Computed values

formula	symmetry	system	lab value	method	remark	result
ZrSiC2	P3m1	(0001) biaxial strain, ε = -1%	-	MACE-MPA-0 (machine-learned potential)	without LO-TO splitting	maximum zone-center phonon frequency (no LO-TO splitting) 712 cm^-1
GaCr2AuO4	C2/m	-	-	PBEsol	not the ground state; without LO-TO splitting	maximum zone-center phonon frequency (no LO-TO splitting) 570 cm^-1
ReTiS2Se2	P-6m2	-2.25% equibiaxial strain in (0001), other strain components zero	-	PBE+D3(BJ)	-	density of electronic states g(E) within roughly 0.2 eV on either side of the Fermi level 0.805 states/eV per atom; DOS spin polarization near EF 10.87 %; strain energy 8.469 meV/atom; half-trace of the in-plane stress tensor (compression negative) -2.912 GPa
NiPt	R-3m	-	-	PET-OMat-S (machine-learned potential)	-	average volume per atom 13.5 A^3/atom
Cu6SbSn	P4/mmm	-	-	PBE	-	formation enthalpy 0.06 eV per atom
PdCo2Fe2	R3m	-	-	EAM (force field)	-	C44 44.72 GPa; Poisson's ratio (Voigt–Reuss–Hill average) 0.352; polycrystalline P-wave velocity 4.858 km/s; polycrystalline shear wave velocity 2.321 km/s; θD^el 337.0 K
PdPtSi	P-62m	-	-	PBE	-	compression modulus 196 GPa
CrHf4CN4	R3m	-	-	PBE	doubtful: it includes the strain energy of another functional's geometry	formation enthalpy -1.47 eV per atom
WPtSe4	P2/m	1 GPa	-	LDA	-	density of electronic states g(E) within roughly 0.2 eV on either side of the Fermi level 0.552 states/eV per atom
zinc-blende ZnSe	F-43m	-	volume 22.76 Å³/atom (diffraction)	PET-OMAD-S (machine-learned potential)	-	average volume per atom 22.4 A^3/atom
Co	Fm-3m	-	saturation moment per atom 1.7 μB (close-packed cubic)	WC	-	net magnetic moment μ 1.67 μB per atom
AlScBiLaO6	P42/m	-	-	PBEsol	-	density 7.265 g/cm^3; mean nearest-neighbour distance 2.025 angstrom; lattice constant a 5.478 angstrom; unit cell dimension c 7.857 angstrom
LiNa2F3	P-3m1	(0001) biaxial strain, ε = +1%	-	PBE	-	average volume per atom 11.5 A^3/atom
SnAuIn3	Cm	lattice fixed to that of In3CuSn	-	PBEsol	-	mean nearest-neighbour distance 2.909 angstrom; average distance from the Au site to its 6 nearest neighbors 2.814 angstrom
ordered Hf0.75Zr0.25O2	I-42m	+2% equibiaxial strain in (001), other strain components zero	-	PBE	-	conduction-band effective mass 0.85 m0
NbRuHfN3	Imm2	16 GPa	-	PBEsol	-	density of electronic states g(E) within roughly 0.2 eV on either side of the Fermi level 0.309 states/eV per atom